formula & space group & system & experiment & functional & remark & result \\
\hline
Ac1 Se4 Tl2 Y1 & P2/m & - & - & MVS & - & calculated largest spacing between adjacent energy levels near the Fermi level 1.683 eV; calculated gap between the highest occupied and lowest unoccupied levels 1.683 eV \\
Cd1 S2 Se1 Zn2 & Cm & point defect O_i^{×}, 36-site supercell & - & hybrid DFT (HSE06) & - & calculated largest spacing between adjacent energy levels near the Fermi level 2.444 eV; calculated gap between the highest occupied and lowest unoccupied levels 2.444 eV \\
Hf1 O5 W1 & Pm & point defect V_W^{×} (site 2 of 2), 28-site supercell & - & DD-RSH-CAM & doubtful & calculated largest spacing between adjacent energy levels near the Fermi level 1.740 eV; calculated gap between the highest occupied and lowest unoccupied levels 1.740 eV; total magnetic moment per cell 2 Bohr magnetons; maximum site-projected spin moment 0.789 Bohr magnetons \\
O4 Sn1 Sr2 & Pbam & point defect Ge_Sn, 1 out of 4 & undoped O4 Sn1 Sr2 (Cmce): optical gap = 4.6 eV (roughly, at an unstated temperature, by optical absorption) & hybrid DFT (HSE06) & - & calculated largest spacing between adjacent energy levels near the Fermi level 3.954 eV; calculated gap between the highest occupied and lowest unoccupied levels 3.954 eV \\
O6 Ra1 Sb2 & P-31m & point defect Sn_Sb, 1 out of 12 & - & DFT-LDA & - & calculated largest spacing between adjacent energy levels near the Fermi level 2.720 eV; calculated gap between the highest occupied and lowest unoccupied levels 0.000 eV \\
ScAl2N3 & Cm & neutral N vacancy (site 1 of 6), 36-atom cell & - & DFT (r2SCAN) & - & calculated largest spacing between adjacent energy levels near the Fermi level 1.201 eV; calculated gap between the highest occupied and lowest unoccupied levels 0.823 eV \\
S3 Sn1 Zr1 & Pnma & point defect Bi_Zr, 1 out of 8 & undoped S3 Sn1 Zr1 (Pnma): band gap = 1.16 eV (powder, optical measurement) & hybrid DFT (HSE06) & - & calculated largest spacing between adjacent energy levels near the Fermi level 1.278 eV; calculated gap between the highest occupied and lowest unoccupied levels 0.000 eV \\
Bi1 Nb1 O4 & C2/c & point defect W_Nb, 1 out of 4 & undoped Bi1 Nb1 O4 (phase not stated): band gap = 3.5 eV & HSE03 & - & calculated largest spacing between adjacent energy levels near the Fermi level 1.917 eV; calculated gap between the highest occupied and lowest unoccupied levels 1.007 eV; total magnetic moment per cell 1 Bohr magnetons; maximum site-projected spin moment 0.743 Bohr magnetons \\